Computed values

Sr3Ga2As4 [No. 15] / HSE06 hybrid DFT / theoretical lowest direct bandgap: 1.46 eV / theoretical band gap in the presence of spin-orbit coupling: 1.31 eV / crystallographic density Dx: 4.77 g/cm³ / formation energy with respect to competing phases: -6 meV/atom; vs experimental value: density 4.847 g/cm³ (single crystal, 200 K, calculated from X-ray cell)
delafossite copper scandium oxide [No. 166] / HSEsol / theoretical lowest direct bandgap: 3.61 eV / crystallographic density Dx: 4.69 g/cm³ / formation energy with respect to competing phases: -7 meV/atom; vs experimental value: optical gap 3.88 eV (3-layer polytype, powder, UV-vis absorption spectra)